ordered CdS0.5Te0.25Se0.25 (Pm) / WC / volume per atom 27.6 A^3/atom
GeSiO4 (C2) / DFT-PBE / E_f -2.12 eV atom⁻¹
α-tin(II) oxide, gallium atom occupying a tin lattice site (Ga_Sn), substitution level 1/16 / PBE+D3(BJ) / average DOS within approximately ±0.4 eV of the Fermi level 0.096 states/eV per atom
(001)-oriented NaCl-type gallium mononitride surface, d_slab = 8.5 Å / r2SCAN+D3(BJ) / VBM depth below vacuum 4.90 eV [experiment: GaN (P63mc): ionisation energy = 7.5 eV (p-type; sum of electron affinity and band gap)]
Fe3Co2Ni3 (Pm) / EAM (force field) / bulk modulus 149 GPa
InS (indium(II) sulfide) (P63/mmc), two-dimensional structure, N = 2 layers / PBE0@PBE / theoretical direct gap Eg,dir 2.842 eV [experiment: bulk InS (orthorhombic, Pnnm): smallest direct gap = 2.58 eV (single crystal, 10 K, optical absorption)]
TiZrTe4 (P2/m), sheet, 1 layer / rev-vdW-DF2 / E_vac − EF 5.06 eV
CoSi2 (cobalt disilicide) (P-3m1), (11-20) surface plane, d_slab = 7.0 Å / DFT-PBE / mean NN distance 2.269 angstrom / distance between the top and bottom atomic planes of the slab 5.481 angstrom / minimum atomic pair distance r_min 2.210 angstrom
SrAg2AlSb (I4mm) / DFT (LDA) / volume per atom 22.2 A^3/atom
Zr2IrAuSn2 (R3m), (11-20) surface, 4.5 Å film / DFT-PBEsol / theoretical direct gap Eg,dir 0.193 eV
(100)-oriented ordered Mg0.5Zn0.5Te surface (Pmn21), d_slab = 8.9 Å / DFT-PBE / VBM depth below vacuum 5.61 eV
InBAl2N4 (Pm) / DFT-PBEsol / volume per atom 10.4 A^3/atom
ordered Al0.5Ga0.5I3O9 (P3) / DFT-PBEsol / bulk modulus 40 GPa
zero-dimensional perovskite tetracesium lead hexabromide (R-3c) / PET-OMat-S (machine-learned potential) / volume per atom 45.7 A^3/atom [experiment: volume = 42.74 Å³/atom (293 K, diffraction)]
NbRu2Ir (P4/mmm), neutral ruthenium vacancy (V_Ru), pure-element reservoirs, 32-atom supercell / PET-OMAD-S (machine-learned potential) / defect formation energy 2.24 eV
ordered Ba0.5Sr1.5S3 (Imm2) / PET-OMat-S+D3(BJ) (machine-learned potential) / volume per atom 25.6 A^3/atom
Pd3BiSbSe2 (C2/m) / DFT (LDA) / theoretical band gap Eg 0.00 eV
Ta2WMoAl12 (Pmmm), neutral O interstitial, 32-atom cell, from the pure elements / LAK (remark: doubtful: it includes the strain energy of another functional's geometry) / defect formation energy -1.23 eV
(100)-oriented Si2CGe surface (Pmn21), d_slab = 5.1 Å / DFT (r2SCAN) (remark: doubtful: it includes the strain energy of another functional's geometry) / surface energy γ 1.44 J m⁻²
(11-20)-oriented B2NP surface (R3m), d_slab = 8.7 Å / DFT (LDA) (remark: doubtful: it includes the strain energy of another functional's geometry) / surface energy γ 0.79 J m⁻²
Bi2SbAsSeTe5 (Pm), two-dimensional structure, thickness 1 layer / PBE+D4 (remark: doubtful) / VBM depth below vacuum 5.06 eV
Co (Cmcm) / DFT (LDA) / average DOS within approximately ±0.4 eV of the Fermi level 1.095 states/eV per atom / spin polarization around the Fermi energy -40.92 % / maximum site-projected spin moment 1.568 μ_B [experiment: Co (P63/mmc): ordered moment = 1.72 μB (for Co, 0 K, neutron diffraction)]
TiMo (Pm-3m), tantalum atom occupying a molybdenum lattice site (Ta_Mo), substitution level 1/16 / DFT-PBEsol / substitutional energy 0.25 eV
Li2BiNbO6 (R-3), zirconium atom occupying a niobium lattice site (Zr_Nb), substitution level 1/4 / DFT-PBE / a 5.292 angstrom / c-axis length 14.54 angstrom / average of the 6 shortest interatomic distances from the doping site 2.089 angstrom / lattice volume change on a per-atom basis 1.376 %
(100)-oriented Te5Se surface (P2), d_slab = 17.4 Å / PBE+D3 / VBM depth below vacuum 5.01 eV
ordered InAs0.25P0.5Sb0.25 (P-42m) / DFT (r2SCAN) / bulk modulus 58 GPa
(11-20)-oriented NiAs-type nickel bismuthide surface, d_slab = 10.3 Å / DFT (r2SCAN) / mean NN distance 2.607 angstrom / distance between the top and bottom atomic planes of the slab 8.257 angstrom / minimum atomic pair distance r_min 2.551 angstrom
AlB3As4 (P-43m) / PW91 (remark: doubtful: it includes the strain energy of another functional's geometry) / ΔH_mix relative to BAs (F-43m) and AlAs (F-43m) 206.4 meV per atom
HfSeTe, arsenic atom occupying a tellurium lattice site (As_Te) in a sheet, 8.33% As doping / DFT-PBEsol / E_vac − EF 4.98 eV
K9Te3HF2 (P-3m1) / PET-MAD-S 1.6 (machine-learned potential) / bulk modulus 21 GPa
(110)-oriented CoCuAl surface (F-43m), d_slab = 3.9 Å / DFT-PBE / E_vac − EF 4.12 eV
BeZn2S2Se (Imm2), (010) surface, 22.2 Å film / DFT-PBE / conduction band minimum below the vacuum level 3.21 eV